Simulation summary

crystal & symmetry & functional & remark & result & measured \\
\hline
tetragonal spinel LiZnNbO4 & P4322 & r2SCANh & - & calculated direct gap E$_{g}$^dir 4.52 eV & - \\
KCu4AsS4 & P21 & BLYP & it relaxed far from the starting structure & volume per atom 23.0 Å3/atom & volume 19.65 Å³/atom (293 K, diffraction) \\
L12 Au$_{3}$Pd & - & DFT (r2SCAN) & - & binding energy per atom relative to free atoms 3.68 eV per atom & - \\
B1 silver(I) chloride & - & r2SCAN0 & - & calculated band gap 3.49 eV & band gap 3.25 eV (0 K, indirect) \\
A15 PbNb$_{3}$ & - & PBE+D3 & - & unit-cell edge length a 5.304 Å & a = 5.27 Å (Cr3Si type) \\
TlPbI3 & Cmcm & r2SCAN, corrected for spin-orbit coupling & - & E$_{f}$ -0.68 eV per atom & - \\
rock-salt titanium mononitride & Fm$\bar{3}$m & revPBE+D3 & - & frequency of the q = 0 transverse optical mode 556 cm^-1 & - \\
Au$_{2}$LaGe$_{2}$ & I4/mmm & revTPSS & - & longitudinal acoustic velocity (v$_{L}$) 3.83 km s⁻¹; shear wave velocity 2.00 km s⁻¹; T$_{Debye}$ 242 K & - \\
BGO & I$\bar{4}$3d & optB86b-vdW & - & unit-cell edge length a 10.532 Å & a = 10.527 Å (eulytite type) \\
ZnHoCsTe$_{3}$ & Cmcm & r2SCAN+D4 & - & unit-cell edge length a 4.380 Å; lattice constant b 16.930 Å; lattice parameter c 11.607 Å & a = 4.376, b = 16.721, c = 11.582 Å (153 K, diffraction, on the paper's own axes) \\
Cd$_{4}$As$_{2}$Br$_{3}$ & Pa$\bar{3}$ & optB88-vdW & - & volume per atom 29.0 Å3/atom & volume 27.95 Å³/atom (150 K, diffraction) \\
Cs$_{2}$W$_{3}$O$_{12}$Te & P6$_{3}$ & MS2 & - & rigidity modulus μ of the isotropic aggregate 27.9 GPa; polycrystalline elastic modulus E 71.3 GPa; ν$_{iso}$ 0.277; second-order elastic constant C$_{11}$ 158 GPa; second-order elastic constant C$_{12}$ 63.7 GPa; second-order elastic constant C$_{13}$ 26.7 GPa & - \\